Calculated properties

Co$_2$CuAl (P4/mmm) / DFT (PBEsol) / elastic stiffness c12 46.94 GPa / elastic stiffness c13 169.5 GPa / elastic stiffness c33 248.3 GPa / elastic stiffness c44 167.3 GPa / largest local spin magnetic moment μ$_{spin}$ 0.631 μ_B / polycrystalline Poisson's ratio ν (Hill average) 0.294
MnGe (Pm$\bar{3}$m), in the MnSi lattice / DFT (r2SCAN) / elastic stiffness c12 295.5 GPa / elastic stiffness c44 89.43 GPa / largest local spin magnetic moment μ$_{spin}$ 0.909 μ_B / polycrystalline Poisson's ratio ν (Hill average) 0.388 / polycrystalline longitudinal sound velocity 6.771 km s⁻¹ / transverse sound velocity v$_t$ of the polycrystalline aggregate 2.900 km s⁻¹ [experiment: unstrained MnGe (B20 cubic, P213): ordered moment = 1.83 μB (for Mn, 10 K, neutron powder diffraction)]
Cr$_3$Si (Fm$\bar{3}$m) / DFT (r2SCAN) (remark: doubtful) / elastic stiffness c12 74.28 GPa / elastic stiffness c44 107.9 GPa / largest local spin magnetic moment μ$_{spin}$ 2.087 μ_B / polycrystalline Poisson's ratio ν (Hill average) 0.200 / polycrystalline longitudinal sound velocity 6.156 km s⁻¹ / transverse sound velocity v$_t$ of the polycrystalline aggregate 3.769 km s⁻¹ [experiment: Cr3Si (Pm-3n): Poisson's ratio = 0.286]
WFe2Ni (P4/mmm) / DFT (PBEsol) / elastic stiffness c12 226.6 GPa / elastic stiffness c13 195.7 GPa / elastic stiffness c33 236.6 GPa / elastic stiffness c44 202.6 GPa / largest local spin magnetic moment μ$_{spin}$ 0.987 μ_B / polycrystalline Poisson's ratio ν (Hill average) 0.278